We ran hybrid DFT (HSE06) on VMoBr6 (space group No. 148) and found that its mean atomic volume is 26.6 Å3/atom.
We ran r2SCAN+rVV10 on CdTaNi2 (space group No. 123) and found that its mean atomic volume is 14.7 Å3/atom.
When UAg2Si2 (space group No. 129) is calculated with DFT (r2SCAN), the mean atomic volume is 19.1 Å3/atom.
When ZrNbGaC (space group No. 187) (ordered P-6m2 structure with 0% unlike-atom pairs) is calculated with PET-OMat-S (machine-learned potential), the mean atomic volume is 15.9 Å3/atom.
We ran HSE12s on Cr3Si-type Nb3Pt and found that its mean atomic volume is 17.1 Å3/atom. When it is measured, the volume is 16.96 Å³/atom (diffraction).
We ran PET-OMat-S (machine-learned potential) on Na3PuO4 (space group No. 69) and found that its mean atomic volume is 13.5 Å3/atom. In the lab, it shows a volume of 13.32 Å³/atom (298 K, diffraction).
We ran DFT (PBEsol) on NaMgSb (space group P4/nmm) (+1% uniaxial strain along [110]) and found that its mean atomic volume is 27.1 Å3/atom. In the lab, unstrained NaMgSb (P4/nmm) shows a volume of 27.57 Å³/atom (diffraction).
When AlMoN2 (space group No. 51) is calculated with DFT (PBEsol), the mean atomic volume is 9.3 Å3/atom.
We ran PET-MAD-S 1.6 (machine-learned potential) on CsMg2Hg2As3 (space group No. 47) and found that its mean atomic volume is 27.4 Å3/atom.
We ran DFT (PBEsol) on CsRb3Cu2Sn2 (space group No. 6) ((010)-plane biaxial strain: +1%) and found that its mean atomic volume is 38.9 Å3/atom.
When Sr2CuH6 (space group No. 164) is calculated with mBEEF, the mean atomic volume is 11.6 Å3/atom.
When Hg4SSe2Te (space group Pmm2) is calculated with PET-OMAD-S (machine-learned potential), the mean atomic volume is 29.3 Å3/atom.
We ran PET-MAD-S 1.6+D3(BJ) (machine-learned potential) on TeAs2 (space group No. 164) (under an applied pressure of 1 GPa) and found that its mean atomic volume is 24.8 Å3/atom.
When Au2SnSb (space group No. 123) is calculated with revTPSS, the mean atomic volume is 22.6 Å3/atom.
When FeCo4Mn8 (space group No. 12) (under an applied pressure of 8 GPa) is calculated with CHGNet 0.3.0 (machine-learned potential), the mean atomic volume is 10.3 Å3/atom.
When Cr5NiS8 (space group P2/m) is calculated with DFT (PBEsol), the mean atomic volume is 15.2 Å3/atom.
When AgCuS (space group Ima2) is calculated with r2SCAN+D3(BJ), the mean atomic volume is 18.7 Å3/atom. Experimentally, AgCuS (Pmc21) has a volume of 17.58 Å³/atom (13 K, diffraction).
We ran DFT (PBEsol) on InGa3P2Sb2 (space group No. 35) and found that its mean atomic volume is 25.5 Å3/atom.
When SrIrIn (space group No. 62) is calculated with DFT (r2SCAN), the mean atomic volume is 23.8 Å3/atom.
We ran DFT (PBEsol) on ZrNbCAs (space group No. 164) ((10-10)-plane biaxial strain: +2.4%) and found that its mean atomic volume is 15.3 Å3/atom.
When Ni2AuZn (space group No. 123) (under an applied pressure of 5 GPa) is calculated with PET-OMat-S (machine-learned potential), the mean atomic volume is 12.8 Å3/atom.
We ran hybrid DFT (HSE06) on Fe2P-type Pt2Ge and found that its mean atomic volume is 15.3 Å3/atom.
When UNi4Zn (space group No. 216) ((001)-plane biaxial strain: +2.4%) is calculated with r2SCAN-L, the mean atomic volume is 13.6 Å3/atom.
When pyrite-type PdSe2 (under an applied pressure of 2 GPa) is calculated with AM05, the mean atomic volume is 19.0 Å3/atom. In the lab, PdSe2 (Pbca) at ambient pressure shows a volume of 21.20 Å³/atom (diffraction).